Computed values

We ran HSE06 on Ge<sub>3</sub>SeTe<sub>2</sub> [P3m1, #156] (+1.2% biaxial strain in the (0001) plane) and found that its volume per atom is 26 Å^3/atom. When CsLiMnTe<sub>2</sub> [I-4m2, #119] (+0.8% biaxial strain in the (001) plane) is calculated with r2SCAN (remark: not the ground state), the wavenumber of the lowest-lying optical phonon at the Brillouin zone centre (negative if imaginary) is 48.77 cm^-1. We ran r2SCAN on LuRu [Pm-3m, #221] and found that its volume per atom is 18 Å^3/atom. Experiment gives it a volume of 18.45 Å³/atom (diffraction). When Hf<sub>2</sub>TaC<sub>2</sub>N [I4mm, #107] is calculated with AM05, the DOS within ~0.2 eV of E<sub>F</sub> is 0.261 states/eV per atom. We ran PBEsol on Mo<sub>6</sub>Mn<sub>4</sub>CoPd [I4/mmm, #139] and found that its ΔE<sub>f</sub> is 0.1 eV atom⁻¹. When VCdBr<sub>4</sub> [C2/m, #12] is calculated with LDA (remark: doubtful: it includes the strain energy of another functional's geometry), the ΔE<sub>f</sub> is -1.0 eV atom⁻¹. We ran v2-sregTM on enargite-type copper thiophosphate (+1.6% biaxial strain in the (001) plane) and found that its theoretical direct band gap is 1.173 eV. We ran r2SCAN+rVV10 on Ta<sub>3</sub>Ru [Cmcm, #63] and found that its DOS within ~0.2 eV of E<sub>F</sub> is 0.455 states/eV per atom. When ordered Rb<sub>0.5</sub>Li<sub>0.5</sub>I [Cmcm, #63] is calculated with B3PW91, the volume per atom is 42 Å^3/atom. When CaNiPd [Imma, #74] is calculated with PET-OMat-S (machine-learned potential), the wavenumber of the lowest-lying optical phonon at the Brillouin zone centre (negative if imaginary) is 91.89 cm^-1. We ran PBEsol on Ti<sub>2</sub>PtPdIn<sub>2</sub> [P-6m2, #187] and found that its DOS within ~0.2 eV of E<sub>F</sub> is 0.718 states/eV per atom, its modulus of rigidity (Hill average) is 37.76 GPa, its modulus of elasticity (Hill average) is 104.5 GPa, its C<sub>11</sub> is 244.7 GPa, its C<sub>12</sub> is 145.0 GPa and its C<sub>13</sub> is 89.81 GPa. When CaAg<sub>2</sub>Se<sub>2</sub> [P-3m1, #164] is calculated with r2SCAN+SOC, the volume per atom is 23 Å^3/atom.